Simulation summary

Calculations on CaF2 (space group I41/amd) with r2SCAN yield a V/N of 18.0 Å3/atom. In experiments on CaF2 (Fm-3m), the volume is 13.59 Å³/atom (298 K, diffraction).
Calculations on ZnGaPO (space group P21) (spin-unpolarized) with r2SCAN+rVV10 yield a V/N of 15.9 Å3/atom.
Calculations on ABW-type CsFeSiO4 with r2SCAN yield a formation enthalpy of -2.39 eV/atom.
With r2SCAN, we obtain for Fe3CoB3 (space group Cmcm) (remark: the magnetic order is undecided) a largest atomic magnetic moment of 2.41 Bohr magnetons, a saturation magnetisation μ_0M_s of 1.62 T, an absolute spin polarisation at the Fermi level of 47 % and a magnetic energy difference ΔE = E_other − E_FM (lowest-energy other order) of 5 meV per magnetic atom.
Calculations on Si8C7ONH (space group R3m) with r2SCAN yield a mass per unit volume of 2.99 g/cm^3 and a crystal binding energy relative to isolated atoms of 6.16 eV/atom.
Calculations on Zn3Be2O5 (space group Pna21) with r2SCAN yield a V/N of 9.5 Å3/atom.
With r2SCAN, we obtain for a (0 1 1)-oriented surface of ScPtZn2 (space group Pmmn) an E_vac − E_F of 3.55 eV.
Calculations on K2LiTi5O12 (space group P1) with r2SCAN+U yield a mass per unit volume of 3.25 g/cm^3 and a decomposition energy (negative if stable) of 73 meV per atom.
With HSE06+D3, we obtain for ScSbS3 (space group P21/m) a calculated electronic band gap of 1.15 eV.
Calculations on Cu3Ga2P4 (space group P-6m2) with r2SCAN+rVV10 yield a magnetic moment of 0.00 μB per atom.
Calculations on Si2Te3 (space group C2/c) (scheme: MBD, parts: chains) with HSE06+MBD yield a MBD-corrected HSE06 chain–chain binding energy E_bind of 133 meV/Å.
Calculations on Cs3Li2Al3TiF18 (space group R3m) with r2SCAN yield a V/N of 16.6 Å3/atom.
With r2SCAN, we obtain for Cs2Ti2NbTe5 (space group P-6m2) a V/N of 30.6 Å3/atom.
Calculations on CrHf3N5 (space group Cmc21) with r2SCAN yield a magnetic moment of 0.00 μB per atom.
With r2SCAN, we obtain for YMn2Al2 (space group I4/mmm) a magnetic moment of 0.00 μB per atom.
With HSE06, we obtain for GdBiO3 (space group R-3) a calculated E_g (direct) of 3.89 eV. As measured, GdBiO3 (fluorite-type cubic, Fm-3m) has a band gap of 2.25 eV (powder, UV-Vis diffuse reflectance).
Calculations on a (1 1 0)-oriented surface of tetragonal InTe (space group I4/mcm) with r2SCAN+rVV10 yield a VBM depth below vacuum of 4.23 eV.
Calculations on W2N3 (space group P6322) with r2SCAN yield a mass per unit volume of 12.62 g/cm^3, a crystal binding energy relative to isolated atoms of 6.62 eV/atom and a total DOS at the Fermi energy of 0.027 per eV per atom.
With r2SCAN+rVV10, we obtain for Zn3PtO5 (space group Pmn21) a magnetic moment of 0.00 μB per atom.
Calculations on a (1 1 0)-oriented surface of Ca7Pm5Tl2Sn2N4 (space group P2/m) with r2SCAN+rVV10 yield a surface energy per unit area of 1.12 J m-2.
Calculations on Mg3SnP2Se2 (space group P1) with r2SCAN+rVV10 yield a V/N of 25.4 Å3/atom.
With r2SCAN, we obtain for the (111) surface of Li2O (space group Fm-3m) a surface energy per unit area of 0.66 J m-2.
With r2SCANh, we obtain for SrFeN2 (space group P21) a formation enthalpy of -0.49 eV/atom.
Calculations on ZnTi2Te4 (space group C2/m) with PBEsol+DMFT at 600 K with a fixed double counting yield a smaller of the magnetic-ion shares of the valence and conduction band edge states in DMFT, taken as 0 when no gap exists or a wide band sets it of 0.00 %.